First-principles data

SevenNet-l3i5 (machine-learned potential) gives NiAs-type manganese(II) selenide (+3% biaxial strain in the (0001) plane) an average volume per atom of 19.9 Å3/atom. As measured, unstrained MnSe (P63mc) has a volume of 24.70 Å³/atom (diffraction).
PET-MAD-S 1.6 (machine-learned potential) gives tetragonal Pb₂SnSr (P4/mmm) (at 1 GPa) an average volume per atom of 29.9 Å3/atom.
LDA gives a sheet of NiFePBr (+1.6% uniaxial strain in its plane, at right angles to a shortest lattice vector) a softest optical mode frequency at q = 0 (negative if unstable) of 93.44 cm^-1.
PBE0 predicts that 4H-germanium (P6₃/mmc) (+1.5% biaxial strain in the (0001) plane) (remark: doubtful: the step to a band edge, which was taken from another method's bands, may not hold here) has a computed Eg^dir of 0.578 eV.